- T′-Nd<sub>2</sub>CuO<sub>4</sub>: revTPSS a 3.946 angstrom, c 12.219 angstrom [measured: a = 3.945, c = 12.174 Å (T' (Nd2CuO4 type), polycrystal, oxygen content 3.95 by TGA, powder XRD)]
- SmAlO<sub>3</sub> perovskite: AM05 a 5.302 angstrom, b-axis length 7.464 angstrom, c 5.269 angstrom [measured: a = 5.29, b = 7.474, c = 5.291 Å (diffraction, on the paper's own axes)]
- Ba<sub>2</sub>NiWO<sub>6</sub> [Fm-3m]: DFT (LDA) E<sub>form</sub> -2.6 eV/atom
- tetragonal CeRu2Si2 [I4/mmm, #139]: PBEsol, at 300 K with vibrations, on the crystal relaxed again in that volume per atom 17 Å3/atom [measured: volume = 17.15 Å³/atom (diffraction)]
- L21 Ni<sub>2</sub>NbGa: vdW-DF3-opt2 volume per atom 13 Å3/atom
- orthorhombic KCN [Pmmn]: hybrid DFT (HSE06) a 4.241 angstrom, b-axis length 6.179 angstrom, c 5.299 angstrom [measured: a = 4.192 Å (5 K, neutron powder diffraction, on the paper's own axes)]
- NiAs-type PtSn: optB88-vdW E<sub>form</sub> -0.6 eV/atom [measured: formation enthalpy = -117.2 kJ/mol (298 K, direct calorimetry)]
- CsTi<sub>3</sub>Bi<sub>5</sub> [P6/mmm]: revPBE+D3 orientation-averaged shear modulus G 20.9 GPa, E (polycrystalline average) 52.6 GPa, isotropic Poisson ratio ν 0.258, elastic stiffness c11 97.5 GPa, elastic stiffness c12 41.3 GPa, elastic stiffness c13 16.8 GPa
- C15 YAl<sub>2</sub>: MS2 volume per atom 20 Å3/atom
- hexagonal NbB<sub>2</sub>: DFT (LDA) E<sub>form</sub> -0.8 eV/atom [measured: formation enthalpy = -60 kcal/mol (298 K)]
- half-Heusler ErPdBi: HSEsol (remark: 4f levels left out) calculated direct band gap 0.26 eV
- CuHg(SeO<sub>3</sub>)<sub>2</sub> [P2<sub>1</sub>/c]: r²SCAN+rVV10 E<sub>form</sub> -0.8 eV/atom
- spinel Fe<sub>2</sub>GeO<sub>4</sub>: DFT (r2SCAN) Fe spin moment 3.46 μ_B [measured: ordered moment = 3 μB (for Fe, give or take 0.1, in a non-coplanar order with six propagation vectors, by neutron diffraction, on a single crystal)]
- cubic V<sub>3</sub>Si: MACE-MPA-0 (a learned potential that was trained on PBE), at its own relaxed structure and not DFT's volume per atom 13 Å3/atom [measured: volume = 13.03 Å³/atom (diffraction)]
- Heusler Rh<sub>2</sub>MnSn [Fm-3m]: BEEF-vdW volume per atom 16 Å3/atom [measured: volume = 15.20 Å³/atom (diffraction)]
- Cs<sub>2</sub>AgBiBr<sub>6</sub> [Fm-3m]: r²SCAN+rVV10 E<sub>form</sub> -1.3 eV/atom
- FePS<sub>3</sub> [C2/m]: r²SCANh Fe spin moment 3.54 μ_B [measured: ordered moment = 4.52 μB (monoclinic layered, single crystal, for Fe, 2 K, single-crystal neutron diffraction)]
- CdI2-type VCl<sub>2</sub> [P-3m1]: optB88-vdW (remark: in its own antiferromagnetic order) magnetization M 0.0 μ_B/atom
- EuCdGeSe<sub>4</sub> [Ama2]: DFT (LDA) Eu spin moment 6.72 μ_B
- kalininite (ZnCr<sub>2</sub>S<sub>4</sub>): PBE0 a 10.009 angstrom [measured: a = 9.94 Å (H1_1 (spinel type), diffraction)]
- Ti<sub>5</sub>Ge<sub>3</sub> [P6<sub>3</sub>/mcm]: PBE+D3 a 7.485 angstrom, c 5.128 angstrom [measured: a = 7.537, c = 5.223 Å (Mn5Si3 type, X-ray diffraction)]
- B1 LiCl: rev-vdW-DF2 TO phonon wavenumber at the Brillouin zone centre 197 cm^-1 [measured: zone-centre TO phonon = 191 cm⁻¹ (infrared reflectivity oscillator fit)]
- RbBa<sub>2</sub>P<sub>5</sub>O<sub>15</sub> [Pc]: DFT (PBE) a 8.843 angstrom, b-axis length 7.451 angstrom, c 14.153 angstrom, unit-cell angle β 128.60 °
- cotunnite-type CaH<sub>2</sub> [Pnma]: DFT (PBE) E<sub>form</sub> -0.6 eV/atom [measured: formation enthalpy = -181.5 kJ/mol (orthorhombic)]